DFT results

HSE06 predicts that AgIn5Se8 [P-42m, #111] has a computed min. direct gap of 1.319 eV. Experiment gives it a band gap of 1.1 eV (polycrystal, UV-vis absorption edge).
PET-MAD-S 1.6 (machine-learned potential) predicts that Mg4Se3Te [Cm] has a G_Hill of 14.70 GPa, a Young's modulus E in the Hill approximation of 39.70 GPa, a ν_VRH of 0.351, a longitudinal sound velocity vl (polycrystalline) of 4.329 km/s, a transverse elastic wave velocity in the polycrystal of 2.076 km/s and a Debye temperature from elastic constants of 228.6 K.
GFN1-xTB (tight binding) gives In6N5As [P31m, #157] a volume of 18 A^3/atom.
HLE16 predicts that AuSnAs [R3m, #160] (remark: doubtful) has an ε∞ (isotropic average) of 10.24 and an orientationally averaged refractive index in the long-wavelength limit of 3.201.
PBEsol gives In5As4Sb [Imm2, #44] a computed VBM–CBM gap of 0.0 eV.
SevenNet-l3i5+D3(BJ) (machine-learned potential) gives Ba3In3Ge2SbO14 [P321, #150] a volume of 16 A^3/atom.
r2SCAN+D3(BJ)-ATM gives Mg3Al2O6 [R3m] a me* of 0.37 mₑ.
PBEsol gives SrHg2Al2 [I4/mmm, #139] a lowest optical phonon frequency at Γ (imaginary shown as negative) of 52.14 cm-1.
WC predicts that Ti2MoWGe4Si4 [C222, #21] (remark: doubtful: it includes the strain energy of another functional's geometry) has an E_mix (ref. TiWGe2Si2 and TiMoGe2Si2, both F222) of -0.305 meV per atom.
PBEsol predicts that W3TiN4 [Pm, #6] (remark: doubtful) has an electron-phonon resistivity at 300 K of 81 μΩ-cm.
optB88-vdW gives palladium silicide (Pd2Si) [Immm, #71] a volume of 15 A^3/atom. Experiment gives Pd2Si (P-62m) a volume of 13.94 Å³/atom (diffraction).
PBEsol gives YGa2Ge2 [P-3m1, #164] (in the YAl2Ge2 lattice) an electronic density of states near the Fermi level (within about 0.2 eV) of 0.346 states/eV per atom, an orientationally averaged unscreened plasma frequency of 4.774 eV, a ħω_p,ab of 5.354 eV, a Drude ħω_p (c-axis component) of 3.323 eV, a direction-averaged ρλ of 17.01 10⁻¹⁶ Ω m² and a ρλ figure of merit for basal-plane transport of 13.85 10⁻¹⁶ Ω m².